1. ZrP2 [Pnma], +3% uniaxial strain along [010], other dimensions held: DFT (PBE) D(E) averaged from about 0.4 eV below to about 0.4 eV above E$_F$ 0.175 states/eV per atom, strain energy 10.15 meV/atom, tension-positive uniaxial stress 6.295 GPa
2. O5 V1 W1 [#107]: CHGNet 0.3.0 (machine-learned potential) volume per atom 17.4 Å3/atom
3. Bi2S3 [R-3m], +1.5% biaxial strain in the (0001) plane, other dimensions held: PBEsol0 calculated smallest valence-to-conduction band gap at the same k-point 1.926 eV [measured: Bi2S3 (Pnma): smallest direct gap 1.7 eV (electrodeposited film)]
4. cubic perovskite SRO: DFT (PBE) magnetization M 0.38 μ_B/atom [measured: SrRuO3 (orthorhombic distorted perovskite (GdFeO3 type), Pnma): saturation moment per atom 0.28 μB (high-field magnetization)]
5. ordered W$_{0.5}$Mo$_{0.5}$Se$_2$, free-standing 2D crystal, +0.8% uniaxial strain along the shortest lattice vector: HSE06@PBE ionisation energy 5.34 eV
6. BVO (BiVO$_4$) [#65]: PET-MAD-S 1.6 (machine-learned potential) bulk modulus B$_0$ 157 GPa [measured: BiVO4 (C2/c): bulk modulus 150 GPa]
7. ordered InCl$_{0.5}$I$_{0.5}$ [#38], +3.6% biaxial strain parallel to (001): GLLB-SC harmonic mean of the directional hole effective masses 0.379 m₀
8. C2 Mo1 Si1 [#115], +2% biaxial strain parallel to (001): AM05 (remark: doubtful) strain energy 8.171 meV/atom
9. Cu1 Li2 Mo1 Na1 Se4 [#111]: PET-OMat-S (machine-learned potential) (remark: not the ground state) minimum optical phonon frequency ω$_{min}$ at the Γ point (imaginary modes negative) 64.86 cm⁻¹
10. Mo1 N2 Zr1 [#12], -0.8% biaxial strain parallel to (001): PET-MAD-S 1.6 (machine-learned potential) volume per atom 11.2 Å3/atom
11. WMo3Se2Te6 [P3m1], +1.5% biaxial strain in the (0001) plane: rev-vdW-DF2 harmonic mean of the directional hole effective masses 1.398 m₀, strain energy 5.217 meV/atom, mean in-plane normal stress in the tension-positive convention 2.338 GPa
12. Mg1 S2 Sn1 [#99]: DFT (PBE) (remark: doubtful: it includes the strain energy of another functional's geometry) formation energy per atom -0.67 eV/atom
13. ordered Mg$_{0.5}$Cd$_{0.5}$CuO$_2$ [#99], at 7.5 GPa: r2SCAN+rVV10 ΔV/V -12.79 %
14. Hf1 S1 Se1 [#156]: GW (G0W0@PBE) calculated band gap E$_g$ 1.36 eV
15. As1 Fe1 O6 Pb2 [#225], at 5 GPa: DFT (PBEsol) magnetization M 0.50 μ_B/atom
16. zinc-blende aluminium phosphide: DFT (PBE) Poisson's ratio (Voigt–Reuss–Hill average) 0.261, empirically estimated Vickers hardness 7.117 GPa, longitudinal wave speed c$_L$ in a polycrystal 7.946 km/s, isotropic aggregate V$_S$ 4.520 km/s, θ$_D$^el 543.5 K [measured: microindentation hardness 5.5 GPa, Debye temperature 687 K (300 K)]
17. Ni2 O9 S3 Sr1 [#4]: DFT (r2SCAN) max. atomic spin moment m$_s$ 1.710 Bohr magnetons
18. Be2 F6 Zn1 [#21]: HSE06@PBE calculated smallest valence-to-conduction band gap at the same k-point 8.438 eV
19. Ba2AgSb [Fm-3m], +1.5% biaxial strain in the (001) plane: DFT (PBEsol) (remark: without LO-TO splitting) highest-frequency Γ mode without LO–TO splitting 91 cm⁻¹
20. C2 V1 W1 [#25], -1.5% biaxial strain parallel to (001): SCAN D(E) averaged from about 0.2 eV below to about 0.2 eV above E$_F$ 0.680 states/eV per atom, average v$_F$ 3.119 10⁵ m/s
21. ZrTiO4 [I41/amd], +1.5% biaxial strain in the (100) plane: rigid-ion Morse (force field) strain energy 3.218 meV/atom, mean in-plane normal stress in the tension-positive convention 2.173 GPa
22. Co1 Ru3 Si8 [#221]: SevenNet-l3i5 (machine-learned potential) minimum optical phonon frequency ω$_{min}$ at the Γ point (imaginary modes negative) 46.85 cm⁻¹
23. thortveitite-type cadmium pyroarsenate, +1.5% biaxial (001) strain at constant perpendicular cell length: DFT-LDA electron effective mass m* 0.27 m₀
24. ScMnCo [Imma], +3.38% shear strain between [010] and [001]: DFT (PBEsol) (remark: not the ground state) mean nearest-neighbour (NN) spacing 2.474 Å, shortest Mn–X distance (X in the first shell) 2.276 Å, d$_{max}$ from Mn to its first coordination shell 2.456 Å